UNi4Zn (F-43m): theory against experiment

Lattice constant a: calculated: PBEsol 6.764 Å; r2SCAN 6.791 Å | measured: 6.813 Å (powder, X-ray diffraction)